First-principles data

Compound & Symmetry & Case & Theory & Theoretical band gap [eV] & experiment \\
\hline
In4GaB2P7 & Imm2 & - & hybrid DFT (HSE06) & 0.98 & - \\
BaSrRu2O6 & Imm2 & +1.5% uniaxial strain along [001] & MS-PBEl & 0.00 & - \\
cubic perovskite PbHfO₃ & - & - & RS-DDH & 3.60 & PbHfO3 (perovskite, Pbam): band gap 3.4 eV (optical measurement) \\
Ag₂InAlS₂TeSe & P1 & - & TPSSh & 1.53 & - \\